Computed values

formula & space group & case & theory & remark & result & observed \\
\hline
antifluorite lithium sulphide & Fm$\bar{3}$m, no. 225 & - & GGA-PBEsol & - & highest Γ-point phonon frequency of the simulation cell 507.1 1/cm & - \\
SnPbGeSiO$_8$ & P2, no. 3 & - & GGA-PBEsol & - & theoretical density 7.278 g cm⁻³; mean nearest-neighbour distance 1.884 Å; unit-cell edge length a 4.495 Å; b-axis length 5.599 Å; cell parameter along the c axis 5.029 Å; lattice angle β of the conventional cell 91.51 ° & - \\
MgO & I4/mmm & P substituting for O, under +0.8% of biaxial strain in the (001) plane, 1 in 27 & GGA-PBEsol & - & total spin moment per cell 1 μB; maximum local spin moment 0.316 μB & - \\
Ti$_4$Co$_7$Ge$_6$ & Im$\bar{3}$m, no. 229 & neutral germanium antisite on the cobalt site (6-fold site), 34 atoms per supercell & MS2 & doubtful & average DOS within approximately ±0.4 eV of the Fermi level 0.803 states/eV per atom & - \\
pyrite-type NiS2 & Pa-3 & neutral Ni vacancy, 24-atom cell, Ni-rich & GGA-PBEsol & - & defect formation enthalpy ΔH$_f$ 1.0 eV & - \\
Pt$_2$GeSi & Pmc2$_1$, no. 26 & substitutional iron on the platinum site (next to 4 Ge, 4 Pt and 2 Si), on 1 of 16 sublattice sites & r²SCAN & - & average DOS within approximately ±0.4 eV of the Fermi level 0.247 states/eV per atom & - \\
GeSb$_2$Se$_2$Te$_2$ & R3m, no. 160 & 2D slab, 2L & HSE03 & doubtful & WF 6.2 eV & - \\
stishovite (silicon dioxide) & P4$_2$/mnm, no. 136 & (110) surface, thickness t = 8.9 Å & GGA-PBEsol & - & computed energy gap 3.5 eV & bulk SiO2 (P42/mnm): optical gap = 8.75 eV (single crystal, 290 K, optical absorption threshold) \\
W$_2$MoSi$_6$ (001) & C222, no. 21 & thickness t = 6.6 Å & PET-OMat-S (machine-learned potential) & - & E$_{surf}$ 1.8 J/m^2 & - \\
ZrWCS & P$\bar{6}$m2, no. 187 & - & GGA-PBEsol & - & average DOS within approximately ±0.4 eV of the Fermi level 0.427 states/eV per atom & - \\
CaZrCo$_4$Si$_4$ (010) & C2/m, no. 12 & thickness t = 3.8 Å & PW91 & doubtful: it includes the strain energy of another functional's geometry & E$_{surf}$ 2.1 J/m^2 & - \\
HZO & Pc, no. 7 & neutral vacant zirconium site, 24 atoms per supercell & GGA-PBEsol & - & avg. 1NN radial relaxation around the defect (+ outward, − inward) 0.202 Å; largest displacement magnitude among host-lattice atoms 0.659 Å & - \\
TiNbAl4 & Amm2 & - & GGA-PBEsol & - & average DOS within approximately ±0.2 eV of the Fermi level 0.641 states/eV per atom & - \\
BiSbTe$_3$ & R$\bar{3}$m, no. 166 & 2D slab, 2L & r2SCAN+D4 & - & average electron effective mass 0.10 mₑ & - \\
CsSnI$_2$Cl & P4/mmm, no. 123 & - & PET-OMAD-S (machine-learned potential) & - & Voigt–Reuss–Hill shear modulus 8.50 GPa; VRH Young's modulus 22.12 GPa; highest Γ-point phonon frequency of the simulation cell 68.03 1/cm; Voigt-Reuss-Hill Poisson ratio ν$_{VRH}$ 0.302; polycrystalline longitudinal sound velocity 2.626 km/s; v$_t$ (polycrystal) 1.399 km/s & - \\
Ga$_2$AlP$_3$ (100) & Imm2, no. 44 & thickness t = 7.7 Å & PET-OMAD-S (machine-learned potential) & - & E$_{surf}$ 0.9 J/m^2 & - \\